MgVO₃ (space group No. 63), bismuth dopant on a magnesium site, 1 out of 6 / HSE / calculated widest band gap in the vicinity of the Fermi level: 1.887 eV / calculated HOMO-LUMO gap: 1.569 eV / total magnetization of the cell: 7 μB / largest local spin magnetic moment μ_spin: 0.812 μB
beta-indium monoselenide, sodium dopant on an indium site, 1 out of 16 / HSE06+D3(BJ) / calculated widest band gap in the vicinity of the Fermi level: 0.699 eV / calculated HOMO-LUMO gap: 0.699 eV [lab value: undoped InSe (P63/mmc): band gap = 1.34 eV (12 K, photoluminescence)]
PbBiPO₅ (space group No. 2), arsenic dopant on a phosphorus site, 1 out of 6 / HSE / calculated widest band gap in the vicinity of the Fermi level: 4.634 eV / calculated HOMO-LUMO gap: 4.634 eV
Pt5S4Se6 (space group P-3m1), neutral Se-on-Pt antisite (site 1 of 3), 45-atom cell / HSE03 / calculated widest band gap in the vicinity of the Fermi level: 0.417 eV / calculated HOMO-LUMO gap: 0.417 eV
In₂Ga₃P₃S₃ (space group No. 6) / BEEF-vdW / calculated widest band gap in the vicinity of the Fermi level: 1.209 eV / calculated HOMO-LUMO gap: 1.209 eV
AcCuTeO₆ (space group No. 149), neutral oxygen vacancy, cell size N_atoms = 27 / HISS / calculated widest band gap in the vicinity of the Fermi level: 3.103 eV / calculated HOMO-LUMO gap: 3.103 eV / total magnetization of the cell: 4 μB / largest local spin magnetic moment μ_spin: 1.160 μB
CsNaPbF6 (space group P312) / DD-r2SCANH / calculated widest band gap in the vicinity of the Fermi level: 9.728 eV / calculated HOMO-LUMO gap: 9.728 eV
Cd₆S₂SeTe₃ (space group No. 156), neutral antisite selenium on the tellurium sublattice (site 2 of 3), cell size N_atoms = 36 / DD-RSH-CAM / calculated widest band gap in the vicinity of the Fermi level: 1.223 eV / calculated HOMO-LUMO gap: 1.223 eV
Sc₇CoCl₁₂ (space group No. 148), titanium dopant on a scandium site (next to 5 Cl and 1 Co), 1 out of 14 / HSE / calculated widest band gap in the vicinity of the Fermi level: 0.807 eV / calculated HOMO-LUMO gap: 0.807 eV / total magnetization of the cell: 1 μB / largest local spin magnetic moment μ_spin: 1.019 μB
BaAu₂O₂ (space group No. 70), lanthanum dopant on a barium site, 1 out of 6 / HSE / calculated widest band gap in the vicinity of the Fermi level: 2.036 eV / calculated HOMO-LUMO gap: 0.000 eV
Bi2Al4O9 (space group Pbam), Zn substituting for Bi, 1 in 4 / HSE / calculated widest band gap in the vicinity of the Fermi level: 4.038 eV / calculated HOMO-LUMO gap: 0.122 eV / total magnetization of the cell: 1 μB / largest local spin magnetic moment μ_spin: 0.119 μB
Ga8PAs7 (space group Fmm2) / HSE / calculated widest band gap in the vicinity of the Fermi level: 1.534 eV / calculated HOMO-LUMO gap: 1.534 eV